Simulation summary

GFN1-xTB (tight binding) gives Al4PAs3 (Pmm2) (+1% biaxial strain in the (001) plane) a mean atomic volume of 22 Å³ per atom.

GFN1-xTB (tight binding) predicts that hexagonal close-packed Sn has a mean atomic volume of 20 Å³ per atom. In experiments on Sn (I41/amd), the volume is 27.06 Å³/atom (298 K, diffraction).

PBEsol gives WCrO6 (P4/mmm) a cell length a of 3.726 angstrom, a cell length c of 7.371 angstrom, a ρ of 5.383 g cm⁻³, a nearest-neighbor distance averaged over all atoms of 1.834 angstrom, a shortest W nearest-neighbour distance of 1.863 angstrom and a distance from W to its farthest first-shell neighbor of 1.900 angstrom.

HSE06@PBE gives HfSSe (P2/m) a theoretical Eg (direct) of 1.486 eV.

MACE-MPA-0 (machine-learned potential) gives BaSrO4 (I422) a mean atomic volume of 16 Å³ per atom.

GFN1-xTB (tight binding) predicts that SnSi2Ge3 (Cm) (Imm2 order) has a mean atomic volume of 24 Å³ per atom.

SevenNet-0 (machine-learned potential) predicts that Ge2ZrTiO6 (I4mm) has a mean atomic volume of 14 Å³ per atom.

PET-OMat-S (machine-learned potential) predicts that In3AlO6 (R3) (+0.8% biaxial strain in the (0001) plane) has a strain-induced change in total energy of 1.627 meV/atom and an average in-plane stress (tensile positive) of 2.715 GPa.

PW91 predicts that HgZnSe2 (R3m) has a theoretical Eg of 0.0 eV.

PBEsol predicts that alpha-Zn3P2 (-1% biaxial strain in the (001) plane) has an out-of-plane strain ε⊥ for the (001) orientation of 1.039 %.

r2SCAN gives ZrC (P63mc) a theoretical Eg (direct) of 0.933 eV.

rev-vdW-DF2 predicts that NaBiF4 (R-3m) (remark: doubtful) has a mh* (harmonic average over directions) of 3.601 m₀.

PBE predicts that antifluorite K2Te (+1.8% shear strain between [001] and [110]) has a nearest-neighbor distance averaged over all atoms of 3.548 angstrom, a shortest K nearest-neighbour distance of 3.548 angstrom and a distance from K to its farthest first-shell neighbor of 3.586 angstrom.

SevenNet-l3i5 (machine-learned potential) predicts that InNaO (P-42m) has a mean atomic volume of 23 Å³ per atom.

PBEsol gives antiperovskite Fe3PdN (-1.5% biaxial strain in the (001) plane) (remark: doubtful) a strain-induced change in total energy of 6.667 meV/atom.

PET-OMAD-S (machine-learned potential) predicts that HfZr2N3 (P-3m1) (remark: without LO-TO splitting) has a top zone-centre optical mode of 551 cm^-1.